{"formula": "Sn₂GeSTe₂", "sg": "P3m1", "case": "at 4 GPa", "xc": "DFT (PBEsol)", "lowest optical phonon frequency at Γ (imaginary shown as negative) [cm⁻¹]": 58.37}
{"formula": "strontium magnesium zinc germanide (SrMgZn₂Ge₂)", "sg": "P3̄m1", "case": "-2.4% biaxial strain in the (0001) plane, other dimensions held", "xc": "PET-MAD-S 1.6 (machine-learned potential)", "E_strained − E_unstrained [meV/atom]": 13.29, "mean in-plane stress (negative in compression) [GPa]": -4.573}
{"formula": "intermetallic SrRhGa₆", "sg": "P4/mmm", "xc": "r2SCAN meta-GGA", "mean density of states in a window of roughly ±0.2 eV centred on EF [states/eV per atom]": 0.306}
{"formula": "indium(II) sulfide", "sg": "Pnnm", "case": "+0.5% biaxial strain in the (001) plane", "xc": "DFT (PBEsol)", "mean atomic volume [A^3/atom]": 23.2, "experimental value": "unstrained InS (Pnnm): volume = 23.29 Å³/atom (diffraction)"}